Task: estimate the MACE-MPA-0 (machine-learned potential) result for Mo1 Ni1 Si2 [Cm, monoclinic] (remark: without LO-TO splitting).
Answer: maximum zone-center phonon frequency (no LO-TO splitting) 289 cm^-1

Q: What does GAM give for CsCdP [P63/mmc]?
A: The calculated Eg (direct) is 0.309 eV.

Task: estimate the GAM result for Hg4 Mg1 Se1 Te4 [Imm2, orthorhombic].
Answer: mean atomic volume 37.1 Å^3/atom

Q: What does HSEsol give for C2 Hf1 Nb1 [R-3m, rhombohedral] (+3% biaxial strain in the (11-20) plane, other dimensions held)?
A: The calculated electronic band gap is 0.00 eV.

Q: What does HSE06 give for Al1 La2 Si2 [Immm, orthorhombic] (remark: without LO-TO splitting)?
A: The maximum zone-center phonon frequency (no LO-TO splitting) is 334 cm^-1.

Task: estimate the LDA result for H4SnNCl3 [R3] (at 4.5 GPa).
Answer: lowest optical-branch frequency at the BZ center (negative for an imaginary mode) 43.04 cm^-1

Task: estimate the HSEsol result for Au1 Ni1 Ti2 [P4mm, tetragonal] (+1.2% biaxial strain in the (100) plane).
Answer: near-Fermi-level density of states (DOS, window half-width ≈ 0.2 eV) 0.472 states/eV per atom, average Fermi velocity 4.345 10⁵ m/s, energy difference ΔE with respect to the unstrained lattice 2.797 meV/atom and average in-plane stress (tensile positive) 2.523 GPa

Q: What does PBEsol give for CsRbK2O4 [C2]?
A: The static dielectric constant κ is 7.6.

Task: estimate the LDA result for Ge1 Hf2 Si1 [Pmn21, orthorhombic].
Answer: calculated electronic band gap 0.00 eV

Q: What does rev-vdW-DF2 give for Cu1 W4 [I4/mmm, tetragonal]?
A: The mean atomic volume is 15.1 Å^3/atom.

Q: What does r2SCAN+D3(BJ) give for Sc2YAl2N5 [R3m]?
A: The calculated Eg (direct) is 1.490 eV.

As measured, Ba2 La1 Nb1 O6 (C2/m) has a volume of 16.10 Å³/atom (diffraction).
Task: estimate the r2SCAN+D3(BJ)-ATM result for Ba2 La1 Nb1 O6 [I4/m, tetragonal].
Answer: mean atomic volume 16.1 Å^3/atom

Q: What does r2SCAN+D3(BJ) give for Ag1 As1 Sr1 [P-6m2, hexagonal]?
A: The calculated electronic band gap is 0.00 eV.

Q: What does r2SCAN give for Ba1 Ca1 In2 O2 Sr4 [I4/mmm, tetragonal]?
A: The mass density is 4.683 g/cc, the mean nearest-neighbour distance is 2.782 Å, the unit cell dimension a is 7.303 Å, the c-axis length is 10.50 Å, the average distance between Ba and its 2 nearest neighbours is 2.790 Å and the average distance between Ca and its 2 nearest neighbours is 2.459 Å.

Q: What does HSE06 give for Be3 Se1 Te3 Zn1 [Pm, monoclinic] (+2% biaxial strain in the (100) plane)?
A: The calculated electronic band gap is 2.31 eV.

Task: estimate the PBEsol result for Ag1 O2 Sc1 [P63/mmc, hexagonal] (+1% biaxial strain in the (0001) plane).
Answer: lowest optical-branch frequency at the BZ center (negative for an imaginary mode) 38.11 cm^-1, Tr(κL)/3 at 300 K 18.36 W/(m·K), lattice thermal conductivity κ⊥ (normal to c) at 300 K 14.84 W/(m·K), c-axis lattice thermal conductivity at 300 K 25.41 W/(m·K) and mean κ_lat of the monoisotopic crystal at T = 300 K 18.44 W/(m·K)

Task: estimate the LDA result for VFe2Si [Fm-3m] (at 7.5 GPa).
Answer: net magnetization 0.16 μB/atom

Q: What does SevenNet-0 (machine-learned potential) give for BaGa2Sn3 [P6/mmm]?
A: The Hill shear modulus is 6.76 GPa, the Hill-averaged Young's modulus is 19.12 GPa, the C11 is 48.81 GPa, the C12 is 35.29 GPa, the C13 is 30.73 GPa and the C33 is 48.26 GPa.

Task: estimate the PET-OMat-S (machine-learned potential) result for Al7 As1 N2 P4 [R3m, rhombohedral].
Answer: C44 40.07 GPa, VRH Poisson's ratio 0.294, HV (empirical estimate) 6.449 GPa, longitudinal wave velocity of the polycrystalline aggregate 7.325 km s⁻¹, transverse sound velocity vt of the polycrystalline aggregate 3.955 km s⁻¹ and θD^el 501.0 K

Task: estimate the LDA result for 1T-platinum diselenide [P-3m1, trigonal] (+1% uniaxial strain along [11-20]) (remark: doubtful: it relaxed to a cell whose proportions differ from the given one's by over 8%).
Answer: lowest optical-branch frequency at the BZ center (negative for an imaginary mode) 160.7 cm^-1

Task: estimate the PBEsol result for Ag2 Mg1 Se4 Ti1 [I-4, tetragonal].
Answer: θD^el 161.4 K

Task: estimate the HISS result for cubic magnesium peroxide (-3% biaxial strain in the (001) plane).
Answer: lowest optical-branch frequency at the BZ center (negative for an imaginary mode) 220.8 cm^-1

Q: What does PBEsol give for Ca4 O5 Sr1 [C2/m, monoclinic] (-0.8% biaxial strain in the (001) plane)?
A: The static dielectric constant κ is 17.0.

Q: What does r2SCAN give for HfIr2Cu [I4/mmm] (on the lattice of TaIr2Cu)?
A: The near-Fermi-level density of states (DOS, window half-width ≈ 0.2 eV) is 0.663 states/eV per atom, the average Fermi velocity is 4.216 10⁵ m/s, the Drude plasma energy ħω_p averaged over directions is 5.188 eV, the in-plane Drude plasma frequency is 5.454 eV, the intraband plasma energy for polarisation parallel to the c axis is 4.610 eV and the directionally averaged resistivity–mean free path product is 9.912 10⁻¹⁶ Ω m².

Q: What does r2SCAN give for In1 Sb2 Sc1 Te6 [Imm2, orthorhombic]?
A: The mean atomic volume is 31.9 Å^3/atom.

Q: What does PBEsol give for CdAg2ZrS4 [I-4] (remark: without LO-TO splitting)?
A: The maximum zone-center phonon frequency (no LO-TO splitting) is 359 cm^-1.

Task: estimate the r2SCAN+D3(BJ) result for Nb1 S2 Se6 Sn3 [P3m1, trigonal] (remark: without LO-TO splitting).
Answer: maximum zone-center phonon frequency (no LO-TO splitting) 339 cm^-1

Task: estimate the PBEsol result for Al3 Cu1 Ni2 [P4/mmm, tetragonal].
Answer: compression modulus 158 GPa

Task: estimate the LDA result for Se2 Zr3 [I4/mmm, tetragonal].
Answer: near-Fermi-level density of states (DOS, window half-width ≈ 0.2 eV) 0.494 states/eV per atom

Q: What does SevenNet-0 (machine-learned potential) give for Rh3 Ru1 [P-6m2, hexagonal]?
A: The compression modulus is 256 GPa.

Q: What does PBEsol give for YScZnAg [P4mm]?
A: The compression modulus is 78 GPa.

Q: What does PBEsol give for Pd1 Pt3 [I4/mmm, tetragonal] (-1.5% biaxial strain in the (001) plane) (remark: without LO-TO splitting)?
A: The maximum zone-center phonon frequency (no LO-TO splitting) is 209 cm^-1.